Simulation summary

DFT (PBE) predicts that CuInF4 (Cmmm) (shear strain of +3.6% between the [010] and [100] directions) has a net magnetic moment of 0.0 μB per atom.
LAK predicts that NiPt (P2) has a net magnetic moment of 0.6 μB per atom. When Ni0.5Pt0.5 (alloy, Fm-3m) is measured, the saturation moment per atom is 0.22 μB (average moment per atom).
DFT (PBEsol) gives FeB-type MnB (Pnma) (FM) a net magnetic moment of 0.9 μB per atom. As measured, MnB (Pnma) has a saturation moment per atom of 0.96 μB (extrapolated to 0 K).
revTPSS gives Fe2CoPd (P4/mmm) (in the unit cell of Fe2CoNi) a net magnetic moment of 1.9 μB per atom.